Computed values

According to WC, SrCa₃MgIn₃ (R3̄m) (ordered R3̄m structure with 50% unlike-atom pairs) has a density of states within about 0.4 eV of the Fermi energy of 0.533 states/eV per atom.
According to optPBE-vdW, Zr₄S₂Se₅Te (P3m1) has a density of states within about 0.4 eV of the Fermi energy of 0.240 states/eV per atom.
At the HSE12s level, Ba₂Pd₃As₃ (Immm) shows a density of states within about 0.4 eV of the Fermi energy of 0.265 states/eV per atom.
At the LDA level, V2SnO6 (P-31m) (spins alternating (11-20) planes) shows a density of states within about 0.4 eV of the Fermi energy of 0.340 states/eV per atom and a largest on-site spin moment of 0.000 Bohr magnetons.
According to PBEsol, SrRuSe₃ (Pnma) has a density of states within about 0.4 eV of the Fermi energy of 0.874 states/eV per atom.
At the TM level, In₃Se₃S (R3̄m) shows a density of states within about 0.4 eV of the Fermi energy of 0.324 states/eV per atom.
According to r2SCAN, Ta₁₂SnRh₃ (Fm3̄) has a density of states within about 0.4 eV of the Fermi energy of 0.839 states/eV per atom.
According to LAK, TaCoSi (Pnma) has a density of states within about 0.4 eV of the Fermi energy of 0.354 states/eV per atom.
At the rSCAN level, Ta₃Co₄Ge₄ (Immm) shows a density of states within about 0.4 eV of the Fermi energy of 0.537 states/eV per atom.
According to SCAN+rVV10, Ru2BC3 (Fmm2) has a density of states within about 0.4 eV of the Fermi energy of 0.517 states/eV per atom.
At the MS-B86bl level, CdSb₂ (Pa3̄) shows a density of states within about 0.4 eV of the Fermi energy of 0.590 states/eV per atom and an energy relative to the I4122 phase of 157.1 meV per atom.
At the optPBE-vdW level, Nb2CoIrNi8 (P-4m2) (-1.6% uniaxial strain along [100]) shows a density of states within about 0.4 eV of the Fermi energy of 1.042 states/eV per atom, a spin polarization near the Fermi level of -24.52 % and a largest on-site spin moment of 1.409 Bohr magnetons.
At the r2SCAN level, L12 CrPd₃ (Pm3̄m) (under biaxial strain of +0.8% in the (001) plane) shows a density of states within about 0.4 eV of the Fermi energy of 1.101 states/eV per atom, a largest on-site spin moment of 3.578 Bohr magnetons, a strain energy per atom of 0.862 meV per atom and an average of the two in-plane principal stresses (tension taken as positive) of 1.131 GPa.
At the PBEsol level, Ta₃GaC₂ (P6₃/mmc) shows a density of states within about 0.4 eV of the Fermi energy of 0.222 states/eV per atom.
At the PBEsol level, Ti₄Ru₂Fe₄Ir₂Zn₃Ga (Fmm2) shows a density of states within about 0.4 eV of the Fermi energy of 0.911 states/eV per atom, a spin polarization near the Fermi level of -57.55 % and a largest on-site spin moment of 1.413 Bohr magnetons.
According to r2SCAN, CoFe₃N₄ (Amm2) has a density of states within about 0.4 eV of the Fermi energy of 0.543 states/eV per atom and an energy per atom referenced to the Pc atomic arrangement of 0.581 meV per atom.
At the r2SCAN+rVV10 level, Cs₂MoI₃Br₃ (P3̄m1) shows a density of states within about 0.4 eV of the Fermi energy of 0.481 states/eV per atom, a spin polarization near the Fermi level of 76.44 % and a largest on-site spin moment of 1.939 Bohr magnetons.
At the r2SCAN level, TaCu₆Al₅ (Cmmm) shows a density of states within about 0.4 eV of the Fermi energy of 0.363 states/eV per atom.
According to r2SCAN+D3(BJ), Sn₄Ta₄TeSe₃ (I4mm) (under biaxial strain of -1% in the (001) plane) has a density of states within about 0.4 eV of the Fermi energy of 0.424 states/eV per atom, a strain energy per atom of 2.436 meV per atom and an average of the two in-plane principal stresses (tension taken as positive) of -1.781 GPa.
At the HSE06 level, USb₂ (uranium diantimonide) (P4/nmm) shows a density of states within about 0.4 eV of the Fermi energy of 0.322 states/eV per atom and a largest on-site spin moment of 2.025 Bohr magnetons. Experiment gives USb2 (P4/nmm) an ordered moment of 1.88 μB (for U).
At the HSE06 level, RuCo₂IrRh₂Al₆ (Fmm2) shows a density of states within about 0.4 eV of the Fermi energy of 0.128 states/eV per atom.
At the HISS+SOC level, Pd₂AlGe (P2₁/c) (in the unit cell of Pd₂AlSn) shows a density of states within about 0.4 eV of the Fermi energy of 0.248 states/eV per atom.
At the PBEsol level, VPd₃ (Fmmm) (under biaxial strain of -1% in the (001) plane) shows a density of states within about 0.4 eV of the Fermi energy of 0.825 states/eV per atom, a largest on-site spin moment of 0.822 Bohr magnetons, a strain energy per atom of 2.356 meV per atom and an average of the two in-plane principal stresses (tension taken as positive) of -2.707 GPa.
According to LDA, W2Pt2S6TeSe (Cm) has a density of states within about 0.4 eV of the Fermi energy of 0.359 states/eV per atom.
According to GFN1-xTB (tight binding), ZrPt₃S₄Se₄ (P3m1) (under an applied pressure of 1 GPa) (remark: doubtful: it relaxed to a cell whose proportions differ from the given one's by over 8%) has a density of states within about 0.4 eV of the Fermi energy of 0.636 states/eV per atom.
According to r2SCAN+rVV10, Zr₂VCo₂Cu (P2₁/m) has a density of states within about 0.4 eV of the Fermi energy of 0.983 states/eV per atom and an energy per atom referenced to the C2/m atomic arrangement of -15.27 meV per atom.
According to AM05, BaVAs₂O₈ (C2/m) has a density of states within about 0.4 eV of the Fermi energy of 0.237 states/eV per atom, a spin polarization near the Fermi level of 97.24 % and a largest on-site spin moment of 0.949 Bohr magnetons.
According to LDA, Mg₄ZrTaFe₂Rh₈ (I4/mmm) (remark: doubtful: the average over energy may be far from the value at the Fermi level itself, and can even change the other way) has a density of states within about 0.4 eV of the Fermi energy of 0.573 states/eV per atom and a spin polarization near the Fermi level of -50.56 %.
According to SOGGA11, Cu₁₃Co₂ (C2/m) has a density of states within about 0.4 eV of the Fermi energy of 0.766 states/eV per atom, a spin polarization near the Fermi level of -49.91 % and a largest on-site spin moment of 1.058 Bohr magnetons.
According to r2SCAN, Cs₂CoF₅ (P4/mmm) has a density of states within about 0.4 eV of the Fermi energy of 0.354 states/eV per atom and a largest on-site spin moment of 3.145 Bohr magnetons.
According to r2SCAN, LaCuSb (P6₃/mmc) has a density of states within about 0.4 eV of the Fermi energy of 0.168 states/eV per atom.
According to HISS, Ba₂MnTeO₆ (P4/mmm) (ordered P4/mmm structure with 33% unlike-atom pairs) has a density of states within about 0.4 eV of the Fermi energy of 0.082 states/eV per atom, a spin polarization near the Fermi level of 35.12 % and a largest on-site spin moment of 3.864 Bohr magnetons. When Ba2MnTeO6 (Fm-3m) is measured, the ordered moment is 4.34 μB (for Mn, 2.1 K, neutron powder diffraction).